Computed values

compound, space group, system, functional, volume [Å³/atom], measured
GePb7Sn8, No. 81, -1.6% biaxial strain in the (110) plane, PBEsol, 36.1, -
Cu6BiSbSe8, Amm2, +1.2% biaxial strain in the (001) plane, r2SCAN, 23.3, -
Ag2Nb, No. 191, -, MACE-MPA-0 (machine-learned potential), 17.7, -
Hg4Se3S, Cc, -, r2SCAN+D3(BJ), 26.6, -
HgSnS, Cmcm, at 2 GPa, r2SCAN+rVV10, 24.7, -
Lu2Cu2SrPbS6, Amm2, +1.5% uniaxial strain along [100], r2SCAN, 21.2, -
MoO8V2, No. 35, -, MACE-MPA-0 (machine-learned potential), 14.1, volume 13.18 Å³/atom (diffraction)
Al4Mo2Pt2Ta, No. 21, at 4 GPa, PET-OMat-S (machine-learned potential), 15.4, -